Simulation summary

formula; space group; system; functional; remark; result; measured
(100)-oriented Al₃As₂Sb surface; Imm2, #44; 8.3 Å thick layer; HSE06; -; electron affinity 3.97 eV; -
ordered Hf₀.₅Zr₀.₅; P6̄m2, #187; -; PBEsol; -; DOS near E_F (about ±0.4 eV) 1.024 states/eV per atom; -
GeSi₂N₄; I4₁/amd, #141; point defect O_{N}, 1 in every 16 substituted; r2SCAN; -; "a-axis lattice constant 5.604 Å; unit cell dimension c 7.942 Å; average distance from the dopant site to its 4 nearest neighbors 1.928 Å; change in cell volume per atom 1.634 %"; -
Sn2Pb2SeS3; P4/mmm; -; PET-MAD-S 1.6 (machine-learned potential); -; V/N 26.5 Å3/atom; -
In2CS; P3m1; neutral S-on-In antisite (4-fold site), 36-atom cell, from the pure elements; PBEsol; -; energy of formation 0.97 eV; -
(100)-oriented Pb₂Si₃C₅ surface; C2, #5; 11.2 Å thick layer; HSE06@PBE; -; calculated E_g^dir 1.490 eV; -
ZnHgCdS₃; Cm, #8; -; PBE; -; "calculated largest E_g near the Fermi energy 0.670 eV; calculated HOMO-LUMO gap 0.670 eV"; -
(112̄0)-oriented NbBiLi₂O₆ surface; R3̄, #148; 7.9 Å thick layer; BLYP; doubtful: it includes the strain energy of another functional's geometry; surface energy σ 0.82 J/m2; -
ZrO2; P42/nmc; (100) surface, 3.6 Å film; revPBE; -; VBM depth below vacuum 6.11 eV; -
copper indium diselenide; P4̄m2, #115; -; PBEsol; doubtful; "elastic stiffness constant C44 30.01 GPa; Poisson's ratio (Voigt–Reuss–Hill average) 0.349; polycrystalline longitudinal sound velocity 3.986 km s⁻¹; shear sound speed (polycrystalline) 1.921 km s⁻¹; θ_D from the mean sound velocity 222.6 K"; "CuInSe2 (I-42d): Poisson's ratio 0.35 (polycrystal, 295 K, from pulse-echo speeds of sound); CuInSe2 (chalcopyrite, I-42d): Debye temperature 221.9 K; CuInSe2 (diamond-like, I-42d): longitudinal speed of sound 3.77 km/s (literature experiment), transverse speed of sound 2.1 km/s (literature experiment)"
NbRuO₄; F222, #22; -; PBEsol+U; -; total magnetic moment per atom 0.04 μ_B/atom; -
ordered Hf₀.₅Ti₀.₅SnO₄; Imm2, #44; -; r2SCAN; -; effective mass of electrons 1.02 m₀; -
ordered MoS₁.₅Se₀.₅; P2₁/m, #11; 2D slab, layer count 1; LDA; -; energy of cleavage 0.27 J/m2; -
alpha-quartz germanium dioxide; -; point defect V_{O}⁰, O-rich case, periodic cell with 27 atoms; SevenNet-0 (machine-learned potential); -; energy of formation 3.60 eV; -
ordered Mg₁.₅CdZn₀.₅BeS₄; P2, #3; -; r2SCAN; doubtful; harmonic mean of the directional hole effective masses 0.692 m₀; -
Sn₃SSeTe; P3m1, #156; -; MS2; -; "calculated largest E_g near the Fermi energy 0.281 eV; calculated HOMO-LUMO gap 0.281 eV"; -
Al₂GaB₂N₅; R3m, #160; point defect Si_{B} (site 2 of 2), 25% Si substitution; r2SCAN+rVV10; doubtful; "net spin magnetization integrated over the cell 0.062 μ_B; largest local spin magnetic moment μ_spin 0.015 μ_B"; -
ordered Hf₀.₂₅Zr₀.₇₅; P6̄m2, #187; -; PBEsol; without LO-TO splitting; top zone-centre optical mode 145 cm⁻¹; -
ordered NiGe₀.₂₅Si₀.₇₅; R3, #146; point defect Pb_{Ge}, 1 in every 4 substituted; PBEsol; -; energy of substitution 2.22 eV; -
ordered PtGe₀.₅Si₀.₅; Pmn2₁, #31; -; LDA; -; DOS near E_F (about ±0.2 eV) 0.229 states/eV per atom; -
ordered Al₀.₅Ga₀.₅N; P4/mmm, #123; -; PBEsol; -; "theoretical density 5.828 g/cm^3; nearest-neighbor distance averaged over all atoms 2.071 Å; mean Al–neighbor distance (6 nearest neighbors) 2.071 Å; mean Ga–neighbor distance (6 nearest neighbors) 2.071 Å"; -
BeIBr; Ima2, #46; -; r2SCAN+D3(BJ); -; V/N 31.0 Å3/atom; -
(111)-oriented cubic silver oxide surface; Pn3̄m, #224; 13.6 Å thick layer; SevenNet-l3i5 (machine-learned potential); -; surface energy σ 0.43 J/m2; -
(100)-oriented Sc₂S₂Se surface; I4̄m2, #119; 11.3 Å thick layer; PBEsol; -; work function 5.72 eV; -
SnZnBr₆; -; point defect Al_{Sn} in a sheet, 1 in every 4 substituted; PBE; -; "a-axis lattice constant 6.680 Å; thickness t measured between outermost atomic centres 3.103 Å; average distance from the dopant site to its 6 nearest neighbors 2.520 Å; relative variation of the area per atom -1.704 %"; -
MoW₄Nb₂; Fmm2, #42; -; WC; -; DOS near E_F (about ±0.4 eV) 0.484 states/eV per atom; -
Ge₅Si₉; Cm, #8; point defect V_{Ge}⁰ (site 3 of 5), 42-site supercell; PBE; -; "mean radial shift ⟨Δr⟩ of the defect's first neighbours (negative if inward) -0.351 Å; greatest distance moved by any host atom 0.469 Å"; -
η-Sn₄Au; Ccce, #68; -; PBEsol; doubtful; DOS near E_F (about ±0.2 eV) 0.477 states/eV per atom; -
(001)-oriented rock-salt lithium chloride surface; Fm3̄m, #225; 15.4 Å thick layer; HSE06; -; electron affinity 1.00 eV; -
TiSrGeO₅; P2₁/c, #14; substitutional vanadium impurity at the Ge site, 1 in every 4 substituted; revPBE; -; "net spin magnetization integrated over the cell 1 μ_B; largest local spin magnetic moment μ_spin 0.581 μ_B"; -
(100)-oriented orthorhombic ruthenium diboride surface; -; 5.7 Å thick layer; PBEsol; -; surface energy σ 2.88 J/m2; -
rock-salt calcium selenide; Fm3̄m, #225; -; r2SCAN; -; "shear modulus (VRH average) 36.83 GPa; Hill Young's modulus E_H 89.23 GPa; elastic stiffness constant C11 115.3 GPa; elastic stiffness constant C12 19.60 GPa; elastic stiffness constant C44 30.89 GPa; Poisson's ratio (Voigt–Reuss–Hill average) 0.211"; -